DFT results

| Formula | Space group | experiment | Method | Result |
|---|---|---|---|---|
| FrU(PO4)2 | P-3m1 | - | r²SCAN+U | E_f -2.83 eV per atom |
| VMo₂Rh₉ | P4/mmm | - | r²SCAN | L* 89; CIE a* -2; b* value 1; CIELAB chroma C* 2 |
| Ba3Sc2HfO9 | P-3m1 | - | r²SCAN | net spin magnetic moment including spin–orbit interaction 1.99 μB per formula unit |
| Ag₃Sc₃HfS₈ | C2/m | - | r²SCAN | splitting of the top two valence bands 0.31 eV |
| CaYCuS₃ | Pnma | - | r²SCAN | 11 component of the elastic stiffness tensor in Voigt notation 124 GPa; 12 component of the elastic stiffness tensor in Voigt notation 26.7 GPa; 13 component of the elastic stiffness tensor in Voigt notation 39.8 GPa; 22 component of the elastic stiffness tensor in Voigt notation 150 GPa; 23 component of the elastic stiffness tensor in Voigt notation 37.2 GPa; 33 component of the elastic stiffness tensor in Voigt notation 94.4 GPa |
| Pd₁₃In₅ | C2/m | - | r²SCAN | 4d-projected local density of states at the Fermi level per eV per palladium atom 0.20; 5s-projected local density of states at the Fermi level per eV per indium atom 0.086; 5p-projected local density of states at the Fermi level per eV per indium atom 0.20 |
| Ti5Al2Sn | I4/mmm | - | r²SCAN | L* 77; CIE a* 0.00; b* value -1; CIELAB chroma C* 1 |
| Sr₆RhPd | C2/m | - | r²SCAN+rVV10 | shear elastic modulus 11.1 GPa; tensile modulus 27.7 GPa; Poisson ratio (ν) 0.24; mass density 3.67 g/cm3; bulk modulus under hydrostatic loading 17.6 GPa; universal elastic anisotropy index 0.32 |
| pyrochlore Ho₂Ti₂O₇ | - | bulk modulus = 193.5 GPa (single crystal, resonant ultrasound spectroscopy) | r²SCAN | bulk modulus B_0 210 GPa |
| CsAgRuCl₆ | C2 | - | r²SCAN+rVV10 | net spin moment 0.00 μB/atom |
| TbNiGe₂ | Cmcm | - | r²SCAN | absorption cross section per particle volume (C_abs/V) for a small sphere immersed in water, 400 to 700 nm 15 μm²/μm³; absorption cross section per particle volume (C_abs/V) for a small sphere immersed in water, 700 to 1350 nm 6.8 μm²/μm³ |
| BaPd5Sn3 | Cmcm | - | r²SCAN | Sn 5p orbital occupancy per atom 2.8; occupied Sn 5p band centre relative to E_F -3.07 eV |
| Ba₂EuI₆ | P-62m | - | HSE06 | theoretical min. direct gap 2.84 eV; theoretical band gap including spin-orbit coupling 2.50 eV |
| Ba₂Hf₃Se₈ | C2/m | - | r²SCAN+rVV10 shifted to the HSE06 gap | principal refractive index at 589 nm (axis close to the bc-plane normal) 2.78; RI at 589 nm (5° from the c axis) 2.99; n_b(589 nm) 3.23 |
| Ca₃PdGa₃ | C2/m | - | r²SCAN | Fermi-level density of states 0.54 per eV per atom |
| C₁₄H₁₄ClN₃O₂ | P2₁ | - | HSE06 | theoretical energy band gap 3.77 eV |